First-principles data

TiMoSi2 (100) in Pmn2_1, #31, 7.9 Å film / PET-MAD-S 1.6 (machine-learned potential) / surface energy σ 1.91 J m-2
Co3S4 in I4_1/amd, #141, point defect Ga_Co (4-fold site), 1 in 12 / DFT (PBE) / lattice parameter a 6.646 Å / c-axis length 9.375 Å / average bond length at the dopant site (4 nearest neighbors) 2.312 Å / lattice volume change on a per-atom basis 3.364 %
MgScGaO4 in R3m / DFT (PBEsol) / second-order elastic constant C13 117.2 GPa / second-order elastic constant C33 239.8 GPa / second-order elastic constant C44 73.62 GPa / Poisson's ratio (Hill) 0.320 / polycrystalline longitudinal sound velocity 7.777 km/s / transverse wave speed cT in a polycrystalline solid 4.002 km/s
cubic CsO4Cl / DFT (r2SCAN) / lattice parameter a 7.866 Å / volumetric mass density 3.171 g/cm^3 / nearest-neighbor distance averaged over all atoms 1.760 Å / min. internuclear distance 1.449 Å; vs lab value: a = 7.97 Å (cubic KClO4 type, form stable above about 220 C); CsO4Cl (Pnma): density = 3.327 g/cm³ (298 K)
ordered Ga0.5Al1.5S3 (010) in Cm, #8, 5.4 Å film / HSE06@PBE / VBM depth below vacuum 6.63 eV
CdTe (110), 11.7 Å film / DFT (PBE) / conduction band minimum below the vacuum level 4.02 eV; vs lab value: CdTe (zinc blende, F-43m): electron affinity = 4.28 eV (300 K)
ordered CdSe0.5Te0.5 in P-4m2, #115, point defect Cd_Te (q = 0), 32-atom cell, from the pure elements / LAK (remark: doubtful: it includes the strain energy of another functional's geometry) / formation energy 2.31 eV
Mo6PtAl in Pm-3, #200 / EAM (force field) / volume per atom 16.2 Å³ per atom
ordered Hf0.75Ti0.25O2 in I-42m, #121 / SevenNet-l3i5 (machine-learned potential) (remark: doubtful: the cell and its end members may not have kept one structure) / formation energy referenced to the P42/nmc phases of HfO2 and TiO2 -25.36 meV/atom
HfN in P6_3/mmc, #194 / SevenNet-0 (machine-learned potential) / volume per atom 11.7 Å³ per atom; vs lab value: HfN (Fm-3m): volume = 11.53 Å³/atom (diffraction)
TiTaC in P3m1 / DFT (r2SCAN) / N(E) within ~0.2 eV of EF 0.904 states/eV per atom / mean Fermi speed 2.824 10⁵ m/s
HfSnS2Se2 in C2, #5 / mBJ / theoretical band gap Eg 1.70 eV
GeBi2S2Te2 in R3m, sheet, 1 layer / hybrid DFT (HSE06) (remark: doubtful: the step to a band edge, which was taken from another method's bands, may not hold here) / theoretical band gap Eg 0.31 eV
ordered ZnS0.6Se0.4 in R3m, #160 / DFT (r2SCAN) (remark: doubtful: it includes the strain energy of another functional's geometry) / ΔHf -0.92 eV atom⁻¹
MgZnSi2O6 in R3 / rigid-ion Morse (force field) / bulk elastic modulus 194 GPa
Bi2O2Se (101) in I4/mmm, #139, 7.4 Å film / PW91 / VBM depth below vacuum 4.53 eV; vs lab value: Bi2O2Se (I4/mmm): ionisation energy = 5.1 eV (n-type, valence band level)
wurtzite CdSe in P63mc, Te substituting for Se, 1 in 18 / DFT (PBE) / substitutional energy 0.43 eV
Hf3NbS8 in P2/m, #10, point defect V_Hf (q = 0) (site 1 of 3), 24-atom cell, from the pure elements / r2SCAN+rVV10 (remark: doubtful: it includes the strain energy of another functional's geometry) / formation energy 9.54 eV
TiMo (100) in Cmmm, #65, 9.5 Å film / LDA (VWN) / N(E) within ~0.2 eV of EF 1.344 states/eV per atom
ZnSe, (10-10) film, about 14 Å thick, with S for the outermost Se / HSE06@PBE / theoretical band gap Eg 2.77 eV
Fe2VN3 in P3m1 / DFT (PBEsol) (remark: doubtful) / ΔHf -0.51 eV atom⁻¹
KInSn in F-43m, #216, point defect K_In (q = 0), 24-atom cell / DFT (PBE) / N(E) within ~0.4 eV of EF 0.369 states/eV per atom
HfTiN2Cl2 in P2_1/m, #11 / PET-MAD-S 1.6+D3(BJ) (machine-learned potential) / volume per atom 18.0 Å³ per atom
ordered Sc0.5In0.5N in R-3m, #166, point defect V_In (q = 0), 32-atom cell / DFT (PBE) (remark: doubtful) / theoretical largest Eg near the Fermi energy 1.089 eV
V2PAsS6 in Cm, #8, free-standing 2D crystal, 1 layer / PBE+D3(BJ) / net spin moment 0.40 Bohr magnetons per atom
Ga4P2SbAs in I-4, #82 / DFT (LDA) / calculated Vickers hardness (empirical relation) 7.129 GPa / polycrystalline longitudinal sound velocity 5.240 km/s / transverse wave speed cT in a polycrystalline solid 3.060 km/s / Debye temperature (elastic) 359.9 K
ordered Mg0.5Zn0.5O in P3m1, #156, point defect V_Zn (q = 0), 36-atom cell / hybrid DFT (HSE06) / theoretical largest Eg near the Fermi energy 2.595 eV / theoretical occupied-unoccupied gap 0.029 eV / total spin moment per cell 2 μB / max. atomic spin moment ms 0.380 μB; vs lab value: Mg0.5Zn0.5O (alloy): band gap = 4.5 eV (film)
Sc6GaTe2 in P-62m, #189, point defect V_Te (q = 0), 27-atom cell / DFT (PBE) / N(E) within ~0.4 eV of EF 1.177 states/eV per atom
Lu (0001) in P6_3/mmc, #194, 10.7 Å film / DFT (LDA) (remark: doubtful: it includes the strain energy of another functional's geometry) / surface energy σ 1.34 J m-2
ordered InP0.6As0.4 in I-4m2, #119 / SevenNet-0 (machine-learned potential) / ΔHf -0.22 eV atom⁻¹
Nb2GaC (10-10) in P6_3/mmc, #194, 5.4 Å film / DFT (LDA) / work function φ 4.57 eV
InAl2PAs2 (100) in Imm2, #44, 8.2 Å film / PBE+D3(BJ) / VBM depth below vacuum 5.37 eV